Ca2 S4 Si1 (space group No. 11), in the Sr2SiS4 lattice
functional: HSE
calculated band gap: 3.79 eV

monoclinic AgCNS, ε_biax = -1% in the (100) plane
functional: GGA-PBEsol
remark: doubtful: it relaxed to a cell whose proportions differ from the given one's by over 8%
volume: 17.3 Å³ per atom
expt.: unstrained AgCNS (C2/c): volume 18.00 Å³/atom (293 K, diffraction)

Pt5Ni4 (space group C2/m)
functional: EAM (force field)
volume: 12.9 Å³ per atom

Mg4 Sn3 (space group No. 71)
functional: GGA-PBEsol
remark: without LO-TO splitting
top optical phonon: 231 cm⁻¹

CO2 (space group Cmce)
functional: LDA
mean electron mass: 1.33 electron masses

AgCd2AlS4 (space group Aem2)
functional: SevenNet-0 (machine-learned potential)
volume: 24.0 Å³ per atom

As4 Ga4 Hg1 S1 (space group No. 160), ε_biax = -1.2% in the (10-10) plane
functional: GGA-PBEsol
energy relative to the unstrained cell: 3.077 meV/atom
mean in-plane stress, positive in tension: -1.692 GPa

As1 Ca1 N1 Pb2 (space group No. 123)
functional: r²SCAN
volume: 23.5 Å³ per atom

TiWN2 (space group P3m1), +1.6% uniaxial strain along [1-100], other dimensions held
functional: LAK
density of states within about 0.2 eV of the Fermi level: 0.577 states/eV per atom

Al1 Cd1 Cu1 O3 (space group No. 8)
functional: GGA-PBEsol
energy of formation: -1.61 eV per atom

Ruddlesden-Popper K3Zn2F7
functional: r²SCAN
lattice constant a: 4.054 Å
lattice constant c: 21.09 Å
density: 3.651 g/cm³
mean distance to the nearest neighbour: 2.188 Å
expt.: a = 4.063, c = 21.22 Å (Sr3Ti2O7 type)

Nb1 Ru3 Ti1 W1 (space group No. 99)
functional: PBEsol+DMFT
largest lasting moment of a d shell in the paramagnet: 0.160 μB
largest instantaneous moment of a d shell: 1.735 μB
mass enhancement of the quasiparticles: 1.132

Ag3 Al1 Ga2 S6 (space group No. 159)
functional: HSEsol
median energy of the optical transitions: 5.955 eV

C2 Li1 N3 (space group No. 63)
functional: HSE06+D3(BJ)
remark: doubtful
hole mass (harmonic mean over directions): 2.397 m_e

La1 Mn1 Pb2 Ti1 (space group No. 119)
functional: MACE-MPA-0 (machine-learned potential)
remark: not the ground state; without LO-TO splitting
top optical phonon: 193 cm⁻¹

Mg2 N4 Si1 Sn1 (space group No. 82), +2% strain along [001], no Poisson relaxation
functional: GGA-PBEsol
lowest optical phonon at the zone centre (negative if imaginary): 222.4 cm⁻¹
mean electronic relative permittivity: 5.289
long-wavelength refractive index (mean over directions): 2.300
birefringence (extraordinary less ordinary index): 0.094

Ag2 Nb1 (space group No. 71)
functional: LDA
energy of formation: 0.22 eV per atom

Nb1 W4 (space group No. 87)
functional: GGA-PBEsol
remark: without LO-TO splitting
top optical phonon: 259 cm⁻¹

Hf4 Rh1 Zr1 (space group No. 123), ε_[001] = -1%, uniaxial
functional: MS2
density of states within about 0.2 eV of the Fermi level: 1.020 states/eV per atom

Cd2 K2 S1 Se1 Te1 (space group No. 8), ε_biax = -1.5% in the (001) plane
functional: r²SCAN
mean electron mass: 0.23 electron masses

CaIn2SiO6 (space group Cc), -1.2% biaxial strain in the (001) plane
functional: r²SCAN
longest distance from O to its first shell of neighbours: 2.538 Å
strain normal to the (001) plane: 0.894 %

O (space group P42/mnm), at 4 GPa
functional: rev-vdW-DF2
volume: 13.1 Å³ per atom

Co1 Ge1 W1 (space group No. 62)
functional: N12
density of states within about 0.4 eV of the Fermi level: 0.684 states/eV per atom

Pd2 Ta5 (space group No. 139)
functional: EAM (force field)
shear modulus (Hill average): 56.46 GPa
Young's modulus (Hill average): 153.2 GPa
elastic constant C11: 224.1 GPa
elastic constant C12: 158.2 GPa
elastic constant C13: 156.5 GPa
elastic constant C33: 213.8 GPa

CsCl-type CoSi (space group Pm-3m), +0.8% uniaxial strain along [001]
functional: GW (G0W0 from PBEsol)
density of states within about 0.2 eV of the Fermi level: 0.832 states/eV per atom
spin polarisation near the Fermi level: -59.25 %

rock-salt BaO (space group Fm-3m), +1.5% shear strain between [001] and [110]
functional: GLLB-SC
remark: doubtful
hole mass (harmonic mean over directions): 1.093 m_e

FeRh4CuGa2 (space group P4/mmm)
functional: r²SCAN
density of states within about 0.2 eV of the Fermi level: 0.416 states/eV per atom
spin polarisation near the Fermi level: -24.61 %
largest spin moment on one atom: 3.399 μB

Cr2FeNi3 (space group P4/mmm)
functional: HSE
remark: doubtful: it includes the strain energy of another functional's geometry
energy of formation: 0.40 eV per atom

As1 P1 Sr2 Zn1 (space group No. 36)
functional: mBEEF
energy of formation: -1.06 eV per atom

As1 Ni9 Os2 (space group No. 123)
functional: PET-OMat-S (machine-learned potential)
lowest optical phonon at the zone centre (negative if imaginary): 74.92 cm⁻¹

Ge1 Lu1 Si1 (space group No. 63), in the YGeSi lattice
functional: r²SCAN
elastic Debye temperature: 299.6 K

Ni4V2Ge5 (space group Ibam), on the lattice of Ti4V2Ge5
functional: GGA-PBEsol
calculated band gap: 0.00 eV